Calculated properties

When O₉PbSr₃Ti₂ in P-3m1 is calculated with MACE-MPA-0 (machine-learned potential), the average volume per atom is 13.3 Å3/atom.
We ran PET-OMat-S (machine-learned potential) on Al₂RhRu in P4/mmm and found that its average volume per atom is 13.5 Å3/atom.
We ran PBE on AgInSeS in I212121 (+2% biaxial strain in the (010) plane) and found that its first-shell S bond distance (max.) is 2.571 Å and its out-of-plane strain normal to (010) is -2.769 %.
We ran PBE on a sheet of Nb2Se2STe (+1% uniaxial strain in its plane, at right angles to a shortest lattice vector) and found that its calculated band gap is 0.00 eV.
When CuAu-I-type MnPd is calculated with PBE (remark: not the ground state), the average volume per atom is 15.2 Å3/atom. When it is measured, the volume is 14.84 Å³/atom (diffraction).
We ran HSEsol on beta-N₄Si₃ in P6₃/m (initial symmetry P63/m) and found that its calculated minimum direct band gap is 5.892 eV. As measured, N4Si3 (cubic spinel, Fd-3m) has a band gap of 4.8 eV (powder, soft X-ray absorption and emission spectroscopy).
When CHfN₂Nb₂ in P3m1 (+2% (11-20) biaxial strain, out-of-plane dimension fixed) is calculated with r2SCAN, the mean nearest-neighbor separation is 2.245 Å, the shortest N–X distance (X in the first shell) is 2.217 Å and the first-shell N bond distance (max.) is 2.311 Å.
When zinc blende GaSb ((110) plane strained biaxially by +2.4%) is calculated with LDA, the strain energy per atom is 10.60 meV atom⁻¹ and the mean in-plane stress σ∥ (positive = tensile) is 2.601 GPa.